First-principles data

1. K4Na2(O2)3 [#61]: DFT (r2SCAN) self-trapped hole (STH) binding energy 1.28 eV, single-particle level of the hole polaron measured from the VBM 2.51 eV
2. V5B6 (vanadium boride) [#65]: DFT (r2SCAN) theoretical band gap 0.00 eV
3. La6(NH2)2As5 [C2/m]: rev-vdW-DF2 mean atomic volume 22.2 Å³ per atom
4. Co-Pt compound CoPt2 [#186]: DFT (r2SCAN) B_0 232 GPa
5. Ca2Lu3GaSi2O12 [#142]: an estimate of Ce³⁺'s light (PBEsol ΔSCF and a learned potential's force constants) estimated Stokes shift for trivalent cerium 0.29 eV, estimated FWHM of each of the two Ce³⁺ emission bands at room temperature 224 meV
6. Mg11Fe4O15 (magnesium iron oxide) [#71]: DFT (r2SCAN) formation energy per atom -2.49 eV per atom
7. K4AgBiSe (potassium silver bismuth selenide) [#74], (112) surface: r2SCAN+rVV10 (remark: may be polar) E_surf 0.42 J/m^2
8. Mg3Pd13Si2 [P4/mmm]: DFT (PBEsol) magnetization M 0.00 Bohr magnetons per atom